Compound; Symmetry; Case; measured; Method; Remark; Volume per atom [Å3/atom]
cubic Ba2 Cr1 Nb1 S6; Fm-3m; -; -; r2SCAN; not the ground state; 22.5
orthorhombic Ca1 La1 Mg4; Immm; -; -; PBEsol; -; 28.0
HfTaNb4N6; P-6m2; -; -; GAM; -; 10.9
tetragonal Ga4 Ti1 V2; I4/mmm; -; -; LDA; -; 14.1
monoclinic Ba2 La1 O6 Ta1; C2/m; (001) biaxial strain, ε = -3%; -; PBEsol; -; 15.4
orthorhombic Pt1 V2; Fmmm; -; -; rev-vdW-DF2; -; 14.0
triclinic ordered AgHgPSe3.5S0.5; P1; -; -; PET-OMAD-S+D3(BJ) (machine-learned potential); -; 22.3
tetragonal Al4 Fe1 Ni3; P4/mmm; (100) biaxial strain, ε = -2.4%; -; EAM (force field); doubtful: this method may have relaxed the cell to another structure than the given one; 14.4
Au3Cu2; C2/m; -; -; HSE06; -; 15.5
normal spinel magnesium indate; -; -; -; HSE06; -; 12.8
tetragonal Nb2 W1 Zn1; P4/mmm; -; -; r2SCAN+rVV10; -; 16.3
bromellite (beryllium monoxide); -; uniaxial [1-100] strain of +1.2%; unstrained BeO (P63mc): volume 6.90 Å³/atom (diffraction); Tersoff (force field); -; 7.5
orthorhombic ordered MgS0.25Te0.75; Amm2; -; -; LDA+SOC; -; 29.4
SnGe5Si2; Cmm2; +1.5% biaxial strain in the (001) plane; -; HISS+SOC; -; 23.5
orthorhombic Ge1 O4 Ti1; C2221; -; -; rigid-ion Morse (force field); doubtful; 22.0
monoclinic B1 Ga2 In1 P4; Cm; -; -; PET-OMat-S (machine-learned potential); -; 19.6
tetragonal Ag2 Li1 Sb1 Te4; I-42m; -; -; HSE06; -; 33.5
trigonal Al1 Mg1 Pb2 Y1; P3m1; -; -; HISS; -; 27.0
CaAlSi; I41md; -; -; r2SCAN; -; 22.0
cubic Cr1 Mo1 V2; Fm-3m; uniaxial [110] strain of +0.75%; -; r2SCAN-L; -; 13.4
orthorhombic Na2 Rb2 Se4 Ti1; C222; -; -; r2SCAN+D3(BJ); -; 32.9
orthorhombic ordered Ga0.6Al0.4As0.2Sb0.8; Imm2; uniaxial [010] strain of -1.5%; -; HSE06; -; 27.6
cubic Cu1 In1 Sc1 Y1; F-43m; -; -; r2SCAN; -; 22.0
monoclinic ordered Y2Hf0.5Zr0.5N3; C2/m; (001) biaxial strain, ε = -1.2%; -; r2SCAN; -; 13.3
Cu2InGaSe4; I-4; -; -; PBEsol+U; -; 22.8
TiZnBi; I4/mmm; -; -; HSE06; -; 20.4
rhombohedral Ag1 F2 K1; R-3m; -; -; PBEsol; -; 21.3
orthorhombic Cu1 V3; Cmmm; at 20 gigapascals; -; HSE06; -; 11.6
monoclinic Cu1 Rh1 Ti1; C2/c; -; -; HISS; -; 13.7
cristobalite-type BPO4; I-4; at 8 GPa; BPO4 (I-4) at ambient pressure: volume 10.38 Å³/atom (diffraction); PBEsol; -; 9.4
orthorhombic As2 Ca1 Sr1 Zn1; Cmc21; (100) biaxial strain, ε = -0.8%; -; PET-OMAD-S (machine-learned potential); -; 24.0
A15 Nb3Au; -; -; volume 17.56 Å³/atom (diffraction); LDA; -; 17.0